First-principles data

[PBE] BaSr3S4 (Pm-3m, cubic): density = 3.723 g/cm3, average nearest-neighbor distance = 3.089 Å, a-axis length = 6.177 Å, average distance from Sr to its 6 nearest neighbors = 3.089 Å, average distance from Ba to its 6 nearest neighbors = 3.089 Å
[PW91] K4ZnAs2 (R-3m), neutral K vacancy (10-fold site), 28-atom cell (remark: doubtful): total spin moment per cell = 1 μ_B
[r2SCAN] CuPt-type InGaAs2, Mg incorporated on the In sublattice, 1/7 substitution: computed HOMO-LUMO energy gap ΔEHL = 0.000 eV, computed max. energy gap near EF = 0.214 eV; vs measured: undoped Ga0.5In0.5As (alloy, F-43m): band gap = 0.75 eV
[PBEsol] Zr2CN (R-3m), Si substituting for C, 1 in 8: ΔE_sub = 3.13 eV
[PET-OMAD-S (machine-learned potential)] In2Ga2SbAsBi2 (R3m, rhombohedral): polycrystalline shear modulus in the Voigt-Reuss-Hill approximation = 17.89 GPa, polycrystalline Young's modulus (Hill) = 47.04 GPa, elastic constant C11 = 67.41 GPa, elastic constant C12 = 30.04 GPa, elastic constant C13 = 26.62 GPa, elastic constant C33 = 79.05 GPa
[PBE] ZrSiTe (P4/nmm), (100) surface, 7.4 Å film (remark: doubtful: it includes the strain energy of another functional's geometry): specific surface energy = 1.40 J/m^2
[LDA+U] Li2CuW2O8 (P-1, triclinic): largest single-site spin moment (m_max) = 0.703 μ_B; vs measured: ordered moment = 0.65 μB (for Cu, 1.5 K, neutron powder diffraction)
[PBEsol+D3] In3AlGa2S3Se3 (Cm, monoclinic), freestanding sheet, 3-layer stack: computed energy gap = 0.65 eV
[LDA] copper nitride (Pm-3m, cubic), neutral Cu vacancy defect, 32-atom supercell: computed HOMO-LUMO energy gap ΔEHL = 0.000 eV
[PBE] platinum ditelluride (P-3m1, trigonal), Br incorporated on the Te sublattice, 1/18 substitution: electronic density of states near the Fermi level (within about 0.4 eV) = 0.394 states/eV per atom
[PBE] InBP2 (R3m, rhombohedral): a-axis length = 3.683 Å, unit-cell parameter c = 18.93 Å
[revPBE+D3(BJ)] BaSiN2 (Cmce, orthorhombic) (remark: doubtful: it includes the strain energy of another functional's geometry): ΔEf = -1.30 eV/atom
[r2SCAN+D3(BJ)-ATM] BaThTe4 (C2/m), I substituting for Te (next to 1 Te), 1 in 24: electronic density of states near the Fermi level (within about 0.4 eV) = 0.110 states/eV per atom
[PBEsol] TiPdSi2 (P21/m): electronic density of states near the Fermi level (within about 0.2 eV) = 0.355 states/eV per atom
[PBE] TiMoC (P3m1, trigonal), N incorporated on the C sublattice, 1/9 substitution: a-axis length = 3.015 Å, unit-cell parameter c = 4.808 Å, avg. dopant–NN distance (6 neighbors) = 2.112 Å, ΔV_atom/V_atom = -0.299 %
[PBE] KSbS2 (C2/c), neutral Sb vacancy, 32-atom cell: average outward movement of the atoms coordinating the defect site = 1.114 Å, maximum host-atom displacement = 1.304 Å
[PBEsol] Y3BiO4S2 (Amm2): electron effective mass = 1.05 m_e
[rev-vdW-DF2] orthorhombic germanium monosulfide: average volume per atom = 20.9 Å^3/atom; vs measured: volume = 20.48 Å³/atom (diffraction)
[PET-OMAD-S+D3(BJ) (machine-learned potential)] WMoS3Se (Pm, monoclinic), Br incorporated on the Se sublattice (next to 2 Mo and 1 W), 1/4 substitution: ΔE_sub = 0.41 eV
[PBE] ZrAlN2 (P-3m1, trigonal): a-axis length = 3.018 Å, unit-cell parameter c = 5.388 Å
[PBEsol] Cd4HgSSe4 (Cm, monoclinic): a-axis length = 7.403 Å, lattice constant b = 4.284 Å, unit-cell parameter c = 17.63 Å, density = 5.987 g/cm3, average nearest-neighbor distance = 2.605 Å, average distance from Cd to its 4 nearest neighbors = 2.614 Å
[HSE06@PBE] hexagonal yttrium oxide(0001) surface (P-3m1, trigonal), t_film = 11.6 Å: computed energy gap = 5.91 eV; vs measured: bulk Y2O3 (Ia-3): band gap = 5.6 eV (approximate)
[r2SCAN+D3(BJ)] tetradymite-type Bi2Se2Te, freestanding sheet, 2-layer stack: electron affinity (EA) = 4.72 eV
[PBEsol] TaIrCo2 (P4/mmm), Ag substituting for Ir, 1 in 8 (remark: doubtful: it includes the strain energy of another functional's geometry): ΔE_sub = 1.87 eV
[PBE] K2NaLiAu4S4 (Imm2): density = 5.159 g/cm3, average nearest-neighbor distance = 2.528 Å, a-axis length = 5.970 Å, unit-cell parameter c = 7.881 Å, average distance from Na to its 4 nearest neighbors = 3.146 Å, average distance from Li to its 4 nearest neighbors = 2.786 Å
[PBE+D3(BJ)] AsF5 (I4/m) (remark: doubtful): average volume per atom = 14.3 Å^3/atom; vs measured: AsF5 (P63/mmc): volume = 15.42 Å³/atom (diffraction)
[PET-MAD-S 1.6 (machine-learned potential)] SrCd3F8 (Pm-3m): transverse wave speed cT in a polycrystalline solid = 2.245 km/s, Debye temperature (elastic) = 314.8 K
[PET-MAD-S 1.6 (machine-learned potential)] In4Ga2As3Sb3 (Cm, monoclinic): ΔEf = -0.27 eV/atom
[r2SCAN] In2GaAlN4 (I-4, tetragonal), Si incorporated on the Ga sublattice, 1/4 substitution: computed max. energy gap near EF = 1.431 eV, computed HOMO-LUMO energy gap ΔEHL = 0.000 eV
[PET-OMat-S (machine-learned potential)] Pd2TeSe3 (P21, monoclinic) (remark: without LO-TO splitting): highest optical phonon frequency at Γ = 192 cm⁻¹
[PET-MAD-S 1.6 (machine-learned potential)] PbCdHgSeTe2 (Cm, monoclinic): average volume per atom = 33.9 Å^3/atom
[PBE] Al3InP2Sb2(010) surface (Cm, monoclinic), t_film = 4.2 Å: average nearest-neighbor distance = 2.428 Å, slab thickness between the outermost nuclei = 3.392 Å, shortest interatomic contact = 2.306 Å